When a sheet of GeBiSbTe4 (space group R3m) (1 layer) is calculated with r2SCAN+rVV10 (remark: doubtful), the electron affinity is 4.73 eV.
Experimentally, InSe (layered, R3m) has an electron affinity of 4.45 eV (few layers). We ran revPBE+D3 on a sheet of β-InSe (space group P63/mmc) (2 layers) and found that its electron affinity is 4.42 eV.
When the (11-20) surface of Zn3S2Se (space group P3m1) (5.8 Å film) is calculated with GGA-PBE, the electron affinity is 3.59 eV.
We ran LAK on the rhombohedral Ag3AuS2 (0001) surface (space group R32, No. 155) (8.2 Å thick layer) and found that its electron affinity is 5.06 eV.
We ran GGA-PBEsol on the (110) surface of chalcopyrite Ga2PAs (space group I-42d) (17.7 Å film) and found that its electron affinity is 4.23 eV.
We ran GGA-PBE on a free-standing 2D crystal of Al3GaN4 and found that its electron affinity is 2.53 eV.
When a sheet of Hf2ZrS6 (space group C2/m) (2 layers) is calculated with RPBE, the electron affinity is 5.09 eV.
When the (11-20) surface of Ga5PAs2Sb2 (space group R3m) (8.2 Å film) is calculated with GGA-PBEsol, the electron affinity is 4.07 eV.
When the monoclinic MgO2Zn (010) surface (space group C2/m, No. 12) (7.5 Å thick layer) is calculated with vdW-DF-cx, the electron affinity is 3.49 eV.
When the (110) surface of Pb2SeTe (space group P4mm) (9.5 Å film) is calculated with r²SCAN, the electron affinity is 3.85 eV.
We ran GGA-PBE on the rhombohedral AlGaO3 (11-20) surface (space group R3c, No. 161) (7.3 Å thick layer) and found that its electron affinity is 4.86 eV.
In the lab, MgO (rocksalt, Fm-3m) shows an electron affinity of 0.85 eV (300 K). When the (11-20) surface of wurtzite MgO (space group P63mc) (9.9 Å film) is calculated with rev-vdW-DF2, the electron affinity is 2.81 eV.
We ran GGA-PBE on a (110)-oriented film of FK (thickness: approx. 11 Å) and found that its electron affinity is 0.90 eV.
When the 3C-CSi (110) surface (space group F-43m, No. 216) (H-capped slab of thickness 9.3 Å) is calculated with HSE06@PBE, the electron affinity is 2.73 eV.
When the orthorhombic CuO2Sr (001) surface (space group Cmcm, No. 63) (4.0 Å thick layer) is calculated with GGA-PBEsol, the electron affinity is 3.92 eV.
We ran LDA on a free-standing 2D crystal of rhombohedral As2PbSi (space group R3m, No. 160) (1-layer slab) (remark: doubtful) and found that its electron affinity is 3.71 eV.
When the thortveitite-type O7Sc2Si2 (110) surface (5.1 Å thick layer) is calculated with GGA-PBEsol, the electron affinity is 3.28 eV.
When the orthorhombic SSeSn (110) surface (space group Imma, No. 74) (10.6 Å thick layer) is calculated with GGA-PBEsol, the electron affinity is 5.30 eV.
When the rhombohedral AlInSb2 (11-20) surface (space group R3m, No. 160) (4.4 Å thick layer) is calculated with GGA-PBEsol, the electron affinity is 3.60 eV.
We ran WC on the trigonal C2HfSi (11-20) surface (space group P3m1, No. 156) (10.1 Å thick layer) and found that its electron affinity is 2.52 eV.
We ran GGA-PBEsol on the trigonal Al2GaNP2 (11-20) surface (space group P3m1, No. 156) (7.3 Å thick layer) and found that its electron affinity is 4.26 eV.
When the (100) surface of Ga2O3 (C2/m) is measured, the electron affinity is 4 eV (single crystal, (100) face, photoemission spectroscopy). We ran WC on the (100) surface of beta-Ga2O3 (space group C2/m) (18.2 Å film) and found that its electron affinity is 5.42 eV.
We ran LDA on a free-standing 2D crystal of orthorhombic S3TeW2 (space group Pmn2_1, No. 31) (1-layer slab) (remark: doubtful) and found that its electron affinity is 4.45 eV.
When the cubic GeSn (110) surface (space group F-43m, No. 216) (H-capped slab of thickness 8.8 Å) is calculated with r²SCAN, the electron affinity is 3.85 eV.
In the lab, SSn (Pnma) shows an electron affinity of 3.65 eV (single crystal, 300 K, XPS and IPES). We ran GGA-PBEsol on the orthorhombic SSn (110) surface (space group Pnma, No. 62) (3.8 Å thick layer) and found that its electron affinity is 4.29 eV.
When the (11-20) surface of GaAlAsSb (space group R3m) (6.3 Å film) is calculated with r²SCAN, the electron affinity is 4.97 eV.
When a sheet of SnGeS2Se2 (space group Pm) (3 layers) is calculated with LDA (remark: doubtful), the electron affinity is 5.76 eV.
When a (010)-oriented film of Al2As3Ga (t_film ≈ 12 Å, surface ∥ parent {110}_cubic, outermost As → P) is calculated with PW91, the electron affinity is 4.23 eV.
Measurements on O2Zr (phase not stated) find an electron affinity of 2.07 eV. When the tetragonal O2Zr (100) surface (space group P4_2/nmc, No. 137) (7.2 Å thick layer) is calculated with GGA-PBE, the electron affinity is 2.39 eV.
Experiment gives AlN (wurtzite, P63mc) an electron affinity of 1.9 eV (298 K). We ran GGA-PBE on the layered hexagonal AlN (11-20) surface (8.3 Å thick layer) and found that its electron affinity is 2.77 eV.
When the rhombohedral AlO3Y (11-20) surface (space group R-3c, No. 167) (10.5 Å thick layer) is calculated with GGA-PBEsol, the electron affinity is 2.48 eV.
As measured, SZn (zincblende, F-43m) has an electron affinity of 3.9 eV. When the 9R-SZn (11-20) surface (7.6 Å thick layer) is calculated with GGA-PBEsol, the electron affinity is 3.50 eV.